Within r²SCAN, tetragonal SrAgSeCl (P4/nmm, no. 129) is found to have a volume of 24.4 Å3/atom.
Within rMS-RPBEl, hexagonal ScHf3Nb2 (P-62m, no. 189) is found to have a volume of 21.0 Å3/atom.
Within MACE-MPA-0 (machine-learned potential), tetragonal Y3Au2Zn (P4/mmm, no. 123) is found to have a volume of 23.3 Å3/atom.
Within GGA-PBEsol, β-Si3N4 (uniaxial [0001] strain of +1%) is found to have a volume of 10.5 Å3/atom. Experimentally, unstrained Si3N4 (P63/m) has a volume of 10.40 Å³/atom (295 K, diffraction).
Within SevenNet-l3i5 (machine-learned potential), monoclinic RbAgAlF6 (C2, no. 5) (remark: doubtful) is found to have a volume of 17.9 Å3/atom.
Within MS2, trigonal Ca3SSe2 (P-3m1, no. 164) (under an applied pressure of 0.5 GPa) is found to have a volume of 24.9 Å3/atom.
Within GGA-PBEsol, rhombohedral Zr3TaC2N2 (R-3m, no. 166) (biaxially strained by +1.5% in the (0001) plane) is found to have a volume of 12.0 Å3/atom.
Within GGA-PBEsol, orthorhombic W3VCN (Imm2, no. 44) is found to have a volume of 11.6 Å3/atom.
Within PET-OMat-S (machine-learned potential), monoclinic Y6In3PN2 (C2/m, no. 12) is found to have a volume of 22.9 Å3/atom.
Within r²SCAN+rVV10, tetragonal Cu2MnSiSe4 (I-42m, no. 121) (biaxially strained by +1.6% in the (001) plane) is found to have a volume of 21.6 Å3/atom.
Within MACE-MPA-0 (machine-learned potential), K3Hf2ZrTe6 (Cm) is found to have a volume of 32.1 Å3/atom.
Within GGA-PBEsol, rhombohedral Pb7Si (R3m, no. 160) is found to have a volume of 38.2 Å3/atom.
Zn2SSe (I-42d) was studied in MACE-MPA-0 (machine-learned potential), where its volume equals 21.9 Å3/atom.
Within GFN1-xTB (tight binding), rhombohedral Ga7N2P5 (R3m, no. 160) is found to have a volume of 19.9 Å3/atom.
rhombohedral Ti2PtN (R-3m, no. 166) was studied in r²SCAN, where its volume equals 12.7 Å3/atom.
Within r²SCAN, rhombohedral SrSc2HfO6 (R-3, no. 148) is found to have a volume of 15.1 Å3/atom.
Within HSE06, orthorhombic Ag2ScF5 (Immm, no. 71) (under an applied pressure of 6 GPa) is found to have a volume of 13.8 Å3/atom.
monoclinic Rb2NaInBr4 (P2/m, no. 10) was studied in r²SCAN, where its volume equals 36.5 Å3/atom.
Within HSEsol+SOC, tetragonal BaIn2Ga2 (I4/mmm, no. 139) (under an applied pressure of 6 GPa) is found to have a volume of 22.7 Å3/atom.
Within CHGNet 0.3.0 (machine-learned potential), BaCu3O4 (Cmmm) is found to have a volume of 15.2 Å3/atom. Experiment gives it a volume of 14.80 Å³/atom (diffraction).
Within r²SCAN, rhombohedral TaNbCuAl3 (R3m, no. 160) (uniaxial [1-100] strain of +2%) is found to have a volume of 15.2 Å3/atom.
trigonal SnZn3SSe3 (P3m1, no. 156) was studied in GGA-PBEsol, where its volume equals 24.2 Å3/atom.
Within LDA, trigonal SnZn4Te5 (P3m1, no. 156) is found to have a volume of 29.8 Å3/atom.
Within MACE-MPA-0 (machine-learned potential), orthorhombic Mg2Zn4S5Se (Pmm2, no. 25) is found to have a volume of 17.4 Å3/atom.